{"compound": "Cs4IrS4", "space_group": "#12", "system": "+3% [100] uniaxial strain, lateral dimensions fixed", "method": "revPBE0", "remark": "not the ground state", "largest on-site spin moment [μB]": 1.507}
{"compound": "FeRh2S4", "space_group": "#2", "system": "+1% axial strain in the [001] direction", "method": "HISS", "remark": "doubtful: the result may owe much to the strain of another method's geometry", "largest on-site spin moment [μB]": 1.757}
{"compound": "Ba6Ni5O15", "space_group": "#155", "system": "under 9 GPa", "method": "BEEF-vdW", "largest on-site spin moment [μB]": 1.479}
{"compound": "Ca2CoZnO2S2", "space_group": "#156", "method": "PBEsol+SOC", "largest on-site spin moment [μB]": 2.327, "largest absolute orbital contribution to an atom's magnetic moment [μB]": 0.141}
{"compound": "MnS6F2", "space_group": "#12", "system": "magnetic moments reversed on every other (001) plane", "method": "DD-r2SCANH", "largest on-site spin moment [μB]": 4.613}
{"compound": "Gd15GaAl4", "space_group": "#146", "method": "PBE+U", "largest on-site spin moment [μB]": 7.220}
{"compound": "Cs2MoI3Br3", "space_group": "P-3m1", "method": "HSE", "largest on-site spin moment [μB]": 1.798}
{"compound": "MnGa2Se4", "space_group": "#82", "system": "90° spin spiral", "method": "PBEsol+U", "largest on-site spin moment [μB]": 4.346, "energy difference ΔE with respect to the FM-initialised solution [meV per Mn atom]": -1.636, "expt.": "MnGa2Se4 (I-4): ordered moment 4.8 μB (for Mn, neutron powder diffraction at 4.2 and 3 K)"}
{"compound": "Ti2FeN", "space_group": "#194", "method": "HSE12s", "largest on-site spin moment [μB]": 2.671}
{"compound": "KCuGaF6", "space_group": "#5", "method": "SCAN0", "largest on-site spin moment [μB]": 0.871, "median optical transition energy [eV]": 20.92}
{"compound": "GdCuSTe", "space_group": "R-3m", "system": "-1% uniaxial strain along [0001]", "method": "HSE", "largest on-site spin moment [μB]": 6.870}
{"compound": "MgMnSe2", "space_group": "P-4m2", "system": "at 1.5 GPa", "method": "PBEsol+SOC", "largest on-site spin moment [μB]": 4.258, "largest absolute orbital contribution to an atom's magnetic moment [μB]": 0.012}
{"compound": "TlNiAlF6", "space_group": "#149", "method": "mTASK", "largest on-site spin moment [μB]": 1.832}
{"compound": "CuSnO2", "space_group": "#12", "system": "-4.5% (010) biaxial strain", "method": "HSE06+D3(BJ)", "largest on-site spin moment [μB]": 0.701}
{"compound": "NbCu3", "space_group": "#221", "method": "LDA", "remark": "doubtful", "largest on-site spin moment [μB]": 0.000}
{"compound": "CuSeO3", "space_group": "#11", "method": "HSE", "largest on-site spin moment [μB]": 0.737, "expt.": "CuSeO3 (monoclinic, P21/c): ordered moment 0.73 μB (for Cu, 1.5 K, neutron diffraction)"}